Computed values

When TiSnS4 in P3m1, #156 (external pressure of 1.5 GPa) is calculated with PBE+D3(BJ), the calculated lowest direct band-gap energy E_dir is 0.474 eV.
We ran PBEsol+U on MgTiO3 in Imma, #74 and found that its reciprocal of the direction-averaged inverse hole effective mass is 1.007 m0.
When GaAl3O6 in R3, #146 is calculated with PET-MAD-S 1.6 (machine-learned potential), the cell volume per atom is 8.8 Å³/atom.
When SrCaRu2O6 in I-42m, #121 (+1% (001) biaxial strain) is calculated with SevenNet-l3i5 (machine-learned potential), the strain energy per atom is 1.552 meV atom⁻¹ and the direction-averaged in-plane stress σip (positive for tension) is 2.050 GPa.
As measured, unstrained MnSnO3 (R-3) has a volume of 12.02 Å³/atom (diffraction). We ran SevenNet-l3i5 (machine-learned potential) on ilmenite-type MnSnO3 in R-3 (-2.25% biaxial strain in the (0001) plane) and found that its cell volume per atom is 12.3 Å³/atom.
As measured, CoHf (Pm-3m) has a volume of 15.84 Å³/atom (diffraction). We ran PW91 on B2 CoHf in Pm-3m and found that its cell volume per atom is 15.7 Å³/atom.
When Ag3Cu2Cl5 in C2/m, #12 (-2% (010) biaxial strain) is calculated with GGA-PBEsol (remark: doubtful), the ε⊥ (normal to the (010) plane) is 1.333 %.
When an ultrathin sheet of RuOCl2 is calculated with GGA-PBE, the work function φ is 5.70 eV.
We ran GGA-PBEsol on corundum-type In2O3 (uniaxially strained by +3% along [0001]) and found that its strain energy per atom is 5.206 meV atom⁻¹ and its uniaxial stress (tension positive) is 4.578 GPa.
When Mg2HgSeTe2 in I-4m2, #119 is calculated with PBEsol+D3(BJ), the cell volume per atom is 30.0 Å³/atom.
We ran LDA on CrIn2TiO6 in P-6m2, #187 and found that its cell volume per atom is 11.4 Å³/atom.
When Ba2Fe4P3Br3 in Amm2, #38 (uniaxially strained by -3% along [100]) is calculated with GGA-PBEsol, the calculated Eg is 0.00 eV.
We ran PBE+D3(BJ)+SOC on rock-salt RbBr in Fm-3m, #225 and found that its average electron effective mass is 0.39 m0.
We ran mBJ on Na3SbSeS3 in R3m, #160 ((0001) biaxial strain, ε∥ = -2.25%, ε⊥ = 0) and found that its reciprocal of the direction-averaged inverse hole effective mass is 1.091 m0.
When Mn3Ni3Sn2 in Pm, #6 is calculated with GGA-PBE, the cell volume per atom is 14.2 Å³/atom.
When PbCuO2 in P4/mmm, #123 is calculated with GGA-PBEsol, the ΔHf is -0.79 eV atom⁻¹.
When TiMoAl6 in P4/mmm, #123 (-3.6% (001) biaxial strain) is calculated with EAM (force field), the cell volume per atom is 16.8 Å³/atom.
We ran LAK on an ultrathin sheet of MoWS4 (uniaxial ΔL/L0 = +1.5% along the in-plane direction orthogonal to a shortest lattice vector) and found that its E_vac − E_CBM is 4.29 eV.
When Cd3S2Se in P3m1 (-1% biaxial strain in the (0001) plane) is calculated with PET-MAD-S 1.6+D3(BJ) (machine-learned potential), the min. optical phonon freq. at Γ (imag. as negative) is 29.92 cm-1.
We ran r²SCAN on Na2NiV2F14 in C2/m, #12 and found that its maximum local spin moment is 1.770 Bohr magnetons.
When ScZrCo2In in Cmmm, #65 (external pressure of 2.5 GPa) is calculated with LDA, the cell volume per atom is 15.6 Å³/atom.
We ran GGA-PBEsol on Ca2SO in P4/mmm and found that its cell volume per atom is 18.4 Å³/atom.
When Tl3NSe3 in R3m, #160 is calculated with GLLB-SC, the reciprocal of the direction-averaged inverse hole effective mass is 0.689 m0.
We ran PET-MAD-S 1.6+D3(BJ) (machine-learned potential) on InGaS2 in P63mc, #186 and found that its C44 is 11.01 GPa and its Poisson's ratio (Voigt–Reuss–Hill average) is 0.262.